V2AlC (P63/mmc) (MAX-phase structure) was studied in RPBE, where its a equals 2.922 Å and its unit-cell edge length c equals 13.225 Å. Measurements on it find a = 2.918 Å (powder, X-ray diffraction). cation-codoped polar orthorhombic ZrO2 containing Ba (3.12% of cation sites) and Mo (3.12% of cation sites) (stress-free, one quasi-random Zr30BaMoO64 cell) was studied in r2SCAN+rVV10 (remark: not checked against measurements), where its lattice constant a equals 5.297 Å, its unit-cell dimension along the b axis equals 5.085 Å and its unit-cell edge c equals 5.111 Å. Within DFT-PBEsol, a perovskite cell of 8 SrTiO3 units with co-substitution of 1 Sr by Bi and 1 Ti by Sc (one quasi-random cell, stress-free, space group R3, pseudocubic axes a ≤ b ≤ c) (remark: not checked against measurements) is found to have an a of 3.920 Å, a length of lattice vector b of 3.920 Å, a cell parameter along the c axis of 3.920 Å, a volume per f.u. of 60.23 Å^3, a mean bridging-anion bond angle between neighbouring octahedra of 164.2 ° and a max. cell-angle deviation from 90° of 0.1 °. B3 (zinc blende) Al0.75Sc0.25N with 4.17% of the anion sites substituted by As (stress-free, one quasi-random Al36Sc12N46As2 cell) was studied in DFT (r2SCAN) (remark: not checked against measurements), where its lattice constant a equals 4.546 Å. zinc blende AlN with Sr on 12.5% of the cation sites and Zr on 12.5% of the cation sites (stress-free, one quasi-random Al36Sr6Zr6N48 cell) was studied in r2SCAN+rVV10 (remark: not checked against measurements), where its lattice constant a equals 4.581 Å. a perovskite cell of 8 SrTiO3 units with co-substitution of 2 Sr by Bi and 2 Ti by Sc (one quasi-random cell, stress-free, space group Cc, pseudocubic axes a ≤ b ≤ c) was studied in r2SCAN+rVV10 (remark: not checked against measurements), where its a equals 3.904 Å, its length of lattice vector b equals 3.967 Å, its cell parameter along the c axis equals 3.967 Å, its volume per f.u. equals 61.43 Å^3, its mean bridging-anion bond angle between neighbouring octahedra equals 162.7 ° and its max. cell-angle deviation from 90° equals 0.3 °. perovskite BaTiO3 with 1 Bi and 1 K for Ba per 8 formula units (lowest arrangement found, stress-free, space group Cm, pseudocubic axes a ≤ b ≤ c) was studied in DFT-PBEsol (remark: not checked against measurements; functionals give different space groups), where its a equals 3.931 Å, its length of lattice vector b equals 3.931 Å, its cell parameter along the c axis equals 4.097 Å, its volume per f.u. equals 63.32 Å^3 and its mean bridging-anion bond angle between neighbouring octahedra equals 170.2 °. Sr4Ti3O10 in the Ruddlesden-Popper structure with 2 substitutional Pb on the Sr sublattice per 2-formula-unit cell (lowest arrangement found, stress-free, space group P-1, the ideal Ruddlesden-Popper cell's axes a ≤ b) was studied in r2SCAN+rVV10 (remark: not checked against measurements), where its a equals 3.888 Å, its length of lattice vector b equals 3.916 Å, its cell parameter along the c axis equals 28.287 Å, its volume per f.u. equals 215.23 Å^3, its mean bridging-anion bond angle between neighbouring octahedra equals 172.7 ° and its max. cell-angle deviation from 90° equals 1.6 °. Within DFT (r2SCAN), (Mg, W)-codoped w-GaN with Mg on 12.5% and W on 4.17% of cation sites (stress-free, one quasi-random Ga40Mg6W2N48 cell) (remark: not checked against measurements) is found to have a lattice constant a of 3.222 Å and a unit-cell edge c of 5.203 Å. Within DFT-PBEsol, polar orthorhombic (Pca21) Hf0.5Zr0.5O2 with Y on 3.12% of the cation sites and F on 1.56% of the anion sites (stress-free, one quasi-random Zr16Hf15YO63F cell) (remark: not checked against measurements) is found to have a lattice constant a of 5.250 Å, a unit-cell dimension along the b axis of 5.044 Å and a unit-cell edge c of 5.070 Å. Within DFT-PBEsol, polar orthorhombic (Pca21) Hf0.5Zr0.5O2 with Al on 6.25% of the cation sites and F on 3.12% of the anion sites (stress-free, one quasi-random Hf15Zr15Al2O62F2 cell) (remark: not checked against measurements) is found to have a lattice constant a of 5.252 Å, a unit-cell dimension along the b axis of 5.012 Å and a unit-cell edge c of 5.051 Å. perovskite SrZrO3:Mg,Ta (1 Mg_Zr + 2 Ta_Zr per 8 f.u.) (lowest arrangement found, stress-free, space group P-1, pseudocubic axes a ≤ b ≤ c) was studied in DFT (LDA) (remark: not checked against measurements), where its a equals 4.012 Å, its length of lattice vector b equals 4.015 Å, its cell parameter along the c axis equals 4.024 Å, its volume per f.u. equals 64.82 Å^3, its mean bridging-anion bond angle between neighbouring octahedra equals 156.8 ° and its max. cell-angle deviation from 90° equals 0.3 °. wurtzite ZnO doped with 8.33% Be on the cation sites ((0001) film at +3% biaxial strain, one quasi-random Zn44Be4O48 cell) was studied in DFT-PBEsol (remark: not checked against measurements), where its lattice constant a equals 3.277 Å and its unit-cell edge c equals 4.984 Å. Ca/Sn co-doped rocksalt GaN with 4.17% Ca and 4.17% Sn on the cation sites (stress-free, one quasi-random Ga44Ca2Sn2N48 cell) was studied in DFT (LDA) (remark: not checked against measurements), where its lattice constant a equals 4.229 Å. Within DFT (LDA), perovskite SrHfO3 with 2 Er substituting for Hf and 1 O vacancy per 8 formula units (lowest arrangement found, stress-free, space group Pm, pseudocubic axes a ≤ b ≤ c) (remark: not checked against measurements) is found to have an a of 4.042 Å, a length of lattice vector b of 4.073 Å, a cell parameter along the c axis of 4.081 Å, a volume per f.u. of 67.17 Å^3, a mean bridging-anion bond angle between neighbouring octahedra of 153.9 ° and a max. cell-angle deviation from 90° of 0.6 °. Within DFT (LDA), zinc blende BeO with Zn on 41.7% of the cation sites (stress-free, one quasi-random Be28Zn20O48 cell) (remark: not checked against measurements) is found to have a lattice constant a of 4.063 Å.